Computed values

Ru3Cu4Al3 [Pm] by r²SCAN => density of states within about 0.2 eV of the Fermi level 0.493 states/eV per atom
V2SSe3, sheet by r²SCAN (remark: doubtful) => electron affinity 5.24 eV
Al3RhN [Pm-3m], on the lattice of Fe3RhN by PET-OMat-S (machine-learned potential) => bulk modulus 243 GPa
Pt3TeS2Se3, 2D sheet, +1% biaxial strain in its plane by PBEsol => energy relative to the unstrained cell 2.263 meV/atom, mean in-plane stress, positive in tension 0.948 N/m
cubic perovskite europium titanate by PBEsol => largest spin moment on one atom 6.492 μB
2H-barium manganite [P6_3/mmc] by PBEsol (remark: not the ground state) => volume 13.4 Å³/atom; vs experiment: volume 13.54 Å³/atom (diffraction)
hexagonal titanium diboride by rev-vdW-DF2 => volume 8.5 Å³/atom; vs experiment: volume 8.55 Å³/atom (diffraction)
CoFePt2Ni4 [Pmmm] by PBEsol => net moment 1.04 μB/atom
MnFeCo6Si8 [R3] by PBEsol => lattice constant a 6.233 Å, lattice constant c 15.24 Å, density 6.693 g/cm³, mean distance to the nearest neighbour 2.284 Å
YInAl2N4 [Pmmm], at 5 GPa by HSE06@PBE => theoretical smallest direct gap 2.562 eV
Zr5WN6 [C2/m] by PBE => density of states within about 0.4 eV of the Fermi level 0.372 states/eV per atom
ordered Mg0.75Zn0.25O [Pmm2] by mBJ => theoretical band gap 3.80 eV
In2Al2PBi3 [Pmm2], +1.2% biaxial strain in the (010) plane by PBEsol => energy relative to the unstrained cell 2.315 meV/atom, mean in-plane stress, positive in tension 0.927 GPa
Pb3SiO [Pm-3m], on the lattice of Ba3SiO by LDA (remark: doubtful) => density of states within about 0.2 eV of the Fermi level 0.345 states/eV per atom
Ti7C3N4 [I4mm], at 1.5 GPa by PBEsol => change in volume -0.517 %
In2AlP3 [P3m1], +1% biaxial strain in the (11-20) plane by PBE => energy relative to the unstrained cell 2.022 meV/atom, mean in-plane stress, positive in tension 1.328 GPa
W2MoS3Se3 [Cm] by PBE+D3(BJ) => shortest distance from Se to its first shell of neighbours 2.526 Å, longest distance from Se to its first shell of neighbours 2.536 Å
Y2Ge2O5 [P-3m1] by PBEsol => theoretical band gap 0.60 eV
Pb2SnTiO6 [P4/mmm] by PBE (remark: doubtful: the differences between the cells may be largely numerical noise or rounding) => mean electron mass 0.76 m_e
Li2NbBiO6 [R3], +3.6% biaxial strain in the (0001) plane by PBE => volume 13.1 Å³/atom
SbRhS4, 2D sheet by PBEsol => theoretical band gap 0.22 eV
GeSi2 [I-4m2], -0.5% biaxial strain in the (001) plane by Tersoff (force field) => lowest optical phonon at the zone centre (negative if imaginary) 150.5 cm⁻¹
CsCl-type cesium bromide by r²SCAN => volume 40.5 Å³/atom
GaBiTe4 [P2/m] by r2SCAN+D3(BJ) => density of states within about 0.4 eV of the Fermi level 0.410 states/eV per atom
LuIn2Si [P4/mmm] by PW91 => volume 22.2 Å³/atom
TaRuRhCo [Pmmm], +3% uniaxial strain along [010], other dimensions held by PBEsol => lowest optical phonon at the zone centre (negative if imaginary) 120.0 cm⁻¹
LaCo2As2 [I4/mmm] by PBEsol => volume 16.7 Å³/atom; vs experiment: volume 17.21 Å³/atom (298 K, diffraction)
YAlGa2N4 [I-4], -0.8% uniaxial strain along [001] by PBEsol => theoretical smallest direct gap 2.494 eV
BiSbTe3 [Cc] by PET-OMAD-S (machine-learned potential) => energy of formation -0.07 eV/atom
cubic perovskite BaMoO3 by r²SCAN => volume 13.2 Å³/atom
molybdenum phosphide (MoP) [P-6m2], +2.4% biaxial strain in the (0001) plane by PBEsol => lowest optical phonon at the zone centre (negative if imaginary) 384.8 cm⁻¹
BaCaMg4As4 [P2/m] by PBEsol => shortest distance from Ba to its first shell of neighbours 3.209 Å, longest distance from Ba to its first shell of neighbours 3.237 Å